DFT results

formula & space group & system & experiment & theory & bulk modulus K [GPa] \\
\hline
bismuth & #139 & - & Bi (trigonal, R-3m): bulk modulus 32.7 GPa (single crystal, 295 K, Reuss value from single-crystal elastic constants) & GGA-PBEsol & 59 \\
HgCd$_{4}$S$_{3}$Se$_{2}$ & #44 & - & - & PET-MAD-S 1.6 (machine-learned potential) & 54 \\
Sr$_{2}$TaPt$_{4}$Si$_{3}$ & #115 & - & - & GGA-PBEsol & 137 \\
zirconium monoboride & #62 & at the lattice parameters of TiB & - & GGA-PBEsol & 373 \\
CaAg6Si2 & P4/mmm & - & - & r²SCAN & 91 \\
LaIn$_{2}$BiTe$_{4}$ & #10 & - & - & PET-OMat-S (machine-learned potential) & 25 \\
ScRhGeAl$_{4}$ & #123 & - & - & PET-OMat-S (machine-learned potential) & 93 \\
WCu$_{5}$ & #38 & - & - & PET-OMat-S (machine-learned potential) & 160 \\
HfPd2Al & P63/mmc & - & - & PET-OMAD-S (machine-learned potential) & 152 \\
MgVI$_{4}$ & #10 & - & - & r2SCAN+D3(BJ) & 19 \\
LaCoAl$_{6}$ & #123 & - & - & PET-OMat-S (machine-learned potential) & 83 \\
LiIn$_{3}$Sb$_{2}$Te$_{2}$ & #115 & - & - & GGA-PBEsol & 33 \\
InB6N4As3 & Imm2 & - & - & PET-OMat-S (machine-learned potential) & 181 \\
Rb3OsO4 & I4/mmm & - & - & MACE-MPA-0 (machine-learned potential) & 34 \\
MnCo$_{2}$Pt$_{5}$Ni$_{2}$ & #10 & - & - & GGA-PBEsol & 236 \\
Cd$_{4}$HgS$_{3}$Te$_{2}$ & #8 & - & - & MACE-MPA-0 (machine-learned potential) & 42 \\
CoFe$_{7}$ & #225 & - & - & MEAM (force field) & 187 \\
Sn3P2Se6 & P-3 & - & - & PET-MAD-S 1.6 (machine-learned potential) & 34 \\
fluorite-type LaH2 & Fm-3m & - & bulk modulus 66.7 GPa (at room temperature, by high-pressure x-ray diffraction) & HSE & 66 \\
Ag$_{7}$Cu & #65 & - & - & r²SCAN & 107 \\
Sc$_{6}$HfGeN & #216 & - & - & PET-OMat-S (machine-learned potential) & 65 \\
TiMo$_{3}$ & #225 & - & - & r²SCAN & 231 \\
TlLuTe$_{2}$ & #194 & at the lattice parameters of CsLuTe$_{2}$ & - & HSE & 17 \\
Ir$_{4}$Ni$_{3}$Ga & #139 & - & - & MACE-MPA-0 (machine-learned potential) & 266 \\